Within LDA, VTiO₄ (Pmn2₁, No. 31) is found to have an electronic density of states near the Fermi level (within about 0.4 eV) of 0.376 states/eV per atom, a spin polarization near the Fermi level of 74.20 % and a largest single-site spin moment (m_max) of 0.756 μ_B. SbTaSe4 (P-6m2) (-3% biaxial strain in the (0001) plane) was studied in PBE+D3(BJ), where its calculated bandgap equals 0.00 eV. hexagonal palladium silicide (-1.2% strain applied along the [11̄00] axis) was studied in r²SCAN, where its average volume per atom equals 14.1 Å³ per atom. As measured, unstrained Pd2Si (P-62m) has a volume of 13.94 Å³/atom (diffraction). CrTi₂CN₂ (P3̄m1, No. 164) was studied in LDA, where its net spin moment equals 0.37 μB per atom. Within PBE, MnP-type NiSi (Pnma) (+3% biaxial strain in the (001) plane) (remark: doubtful) is found to have a strain energy per atom of 19.62 meV/atom. Within PBE, B2 RuSc (under 2 GPa pressure) is found to have an average volume per atom of 16.3 Å³ per atom. When RuSc (Pm-3m) at ambient pressure is measured, the volume is 16.43 Å³/atom (diffraction). Within WC, NiPdFeMn (Pmmm, No. 47) is found to have a calculated bandgap of 0.00 eV. Within PBE, NiCoFe (I4mm, No. 107) (under 12 GPa pressure) is found to have an a-axis length of 2.445 angstrom, a lattice constant c of 10.61 angstrom, a mass density of 9.084 g cm⁻³, a mean nearest-neighbour (NN) spacing of 2.444 angstrom, a shortest Fe nearest-neighbour distance of 2.445 angstrom and a distance from Fe to its farthest first-shell neighbor of 2.490 angstrom. Within rigid-ion Morse (force field), magnesium metasilicate (R32, No. 155) (+1.2% strain applied along the [11̄00] axis) is found to have an average volume per atom of 9.1 Å³ per atom. In the lab, unstrained MgSiO3 (Pbca) shows a volume of 10.43 Å³/atom (diffraction). Within r²SCAN, Al₃YLa₂O₉ (P3̄m1, No. 164) (+1.6% strain applied along the [112̄0] axis) is found to have an average volume per atom of 10.7 Å³ per atom. Within PBE+U, K2Ni4Zn2O7 (P42/mnm) is found to have an a-axis length of 9.463 angstrom and a lattice constant c of 4.175 angstrom. Within Tersoff (force field), GeSi3 (Fmm2) is found to have an average volume per atom of 21.9 Å³ per atom.